Computed values

At the GFN1-xTB (tight binding) level, Ge9SnSi2 (space group Cm, No. 8) (+3% [010] uniaxial strain) shows an atomic volume of 25 Å^3/atom. According to DFT-PBEsol, Ta2Nb2CN3 (space group I4/mmm, No. 139) (pressure: 10 GPa) has an atomic volume of 10 Å^3/atom. At the PET-OMat-S (machine-learned potential) level, CsAu2Cl3 (space group Cmcm, No. 63) shows an atomic volume of 34 Å^3/atom. According to DFT-PBE, hexagonal CdS has an atomic volume of 26 Å^3/atom. Experimentally, it has a volume of 25.12 Å³/atom (diffraction). At the DFT-r2SCAN level, ZrTi3Si4 (space group Cmc21) (-3% biaxial strain in the (100) plane) shows an atomic volume of 15 Å^3/atom. According to SevenNet-l3i5 (machine-learned potential), HfVNi2 (space group P4/mmm, No. 123) has an atomic volume of 14 Å^3/atom. According to DFT-r2SCAN, Y2InN3 (space group P-3m1, No. 164) (pressure: 10 GPa) has an atomic volume of 13 Å^3/atom. According to DFT-PBEsol, IrCoNiSi6 (space group P3m1, No. 156) has an atomic volume of 14 Å^3/atom.